Simulation summary

| Crystal | Space group | Case | Functional | Remark | Result | measured |
|---|---|---|---|---|---|---|
| Pb3SnS2Se2 | Pmm2 | neutral S vacancy (site 1 of 2), 32-atom cell, from the pure elements | DFT-PBEsol | - | defect formation energy 2.02 eV | - |
| O3-CoO2 | - | - | DFT (r2SCAN) | - | electronic DOS in a window of about ±0.2 eV centered on the Fermi energy 0.650 states/eV per atom; ⟨vF⟩ 1.771 10⁵ m/s; spin polarization near the Fermi level -98.36 %; largest local spin magnetic moment μ_spin 0.697 μB | - |
| Ag4AuSn | - | film with its surfaces parallel to the (010) planes, ~9 Å thick, indexed on the ordered crystal's axes, outermost Sn replaced by In | DFT-PBEsol | - | work function φ 4.26 eV | - |
| IrNiSi | P4/nmm | (001) surface, 11.9 Å film | PBEsol+DMFT | - | largest screened d-shell local moment in the paramagnetic phase 0.087 μB; max. instantaneous d moment 0.994 μB; quasiparticle mass renormalization 1.155 | - |
| AgAs4Cu7Sr2 | Pm, No. 6 | pair in the middle configuration | DFT (r2SCAN) | - | shortest Ag–Ag distance 3.978 Å | - |
| BaSrAu4 | P6/mmm | (11-20) surface, 7.1 Å film | TASK | doubtful | work function φ 2.52 eV | - |
| CdCu2Yb5 | I4/mcm, No. 140 | neutral vacancy on the cadmium sublattice, 32-atom simulation cell, with respect to the elemental phases | N12 | doubtful: it includes the strain energy of another functional's geometry | defect formation energy 1.29 eV | - |
| pyrite-type GeN2 | - | (110) slab, 9.9 Å thick layer | hybrid DFT (HSE06) | - | work function φ 4.96 eV | - |
| HfNi2Cu | I4/mmm | - | AM05 | doubtful: it includes the strain energy of another functional's geometry | ΔHf -0.38 eV atom⁻¹ | - |
| Al2RhRu2Ta | P4mm, No. 99 | - | SCAN+rVV10 | - | electronic DOS in a window of about ±0.4 eV centered on the Fermi energy 0.531 states/eV per atom | - |
| CMo3N5Nb3 | P3m1, No. 156 | neutral carbon on the nitrogen site (site 5 of 5), 48-atom simulation cell, with respect to the elemental phases | MS-B86bl | doubtful: it includes the strain energy of another functional's geometry | defect formation energy 0.39 eV | - |
| Bi3Hf | Cmcm, No. 63 | - | hybrid DFT (HSE06) | - | Debye temperature ΘD from the average sound velocity 169.2 K | - |
| CoNiSi | Pnma | Pd substituting for Si, 1 in 8 | DFT-PBEsol | - | substitution energy 3.00 eV | - |
| BBaCuSe3 | C2/m, No. 12 | (001) slab, 7.1 Å thick layer | DFT (r2SCAN) | - | E_surf 0.17 J/m2 | - |
| Cs2FeH6Na | P-3m1, No. 164 | (11-20) slab, 6.2 Å thick layer | hybrid DFT (HSE06) | - | largest local spin magnetic moment μ_spin 0.930 μB | - |
| spinel Ga2O4Zn | - | iridium substituting for zinc, 1 in every 4 substituted | DD-PBE0 | doubtful | computed largest Eg near the Fermi energy 2.568 eV | - |
| Pb2ZrNbO6 | R3m | Au substituting for Pb (site 1 of 2), 1 in 8 | DFT (r2SCAN) | doubtful | substitution energy -0.66 eV | - |
| Al4NiPtRu2 | R-3m, No. 166 | - | DFT-PBEsol | without LO-TO splitting | ω_max(Γ) 354 1/cm | - |
| WReS4 | P-1 | sheet, 1 layer | r2SCAN+D3(BJ) | - | mean distance to the closest neighbouring atom 2.383 Å; height difference Δz between the highest and lowest atoms 3.540 Å; lattice parameter along the a axis 6.433 Å; b 6.435 Å | - |
| triclinic CuWO4 | P-1 | - | hybrid DFT (HSE06) | not the ground state | lattice parameter along the a axis 4.798 Å; b 4.876 Å; cell parameter along the c axis 5.944 Å; D_calc 7.563 g/cm3; mean distance to the closest neighbouring atom 1.844 Å; closest atom–atom distance 1.758 Å | a = 4.71, b = 5.845, c = 4.888 Å (on the paper's own axes), density = 7.5 g/cm³ (298 K) |
| CGaNTi3 | P-3m1, No. 164 | tin substituting for gallium, 1 in every 8 substituted | DFT (LDA) | - | electronic DOS in a window of about ±0.4 eV centered on the Fermi energy 0.409 states/eV per atom | - |
| Ge4SSe4Sn | R3m, No. 160 | - | PET-OMAD-S (machine-learned potential) | - | B0 44 GPa | - |
| CdF6LiRb2 | Fm-3m, No. 225 | neutral rubidium interstitial, 40-atom simulation cell, with respect to the elemental phases | r2SCAN+SOC | doubtful: it includes the strain energy of another functional's geometry | defect formation energy -1.69 eV | - |
| InPd2Ti | Fm-3m, No. 225 | - | HISS | - | electronic DOS in a window of about ±0.4 eV centered on the Fermi energy 0.557 states/eV per atom | - |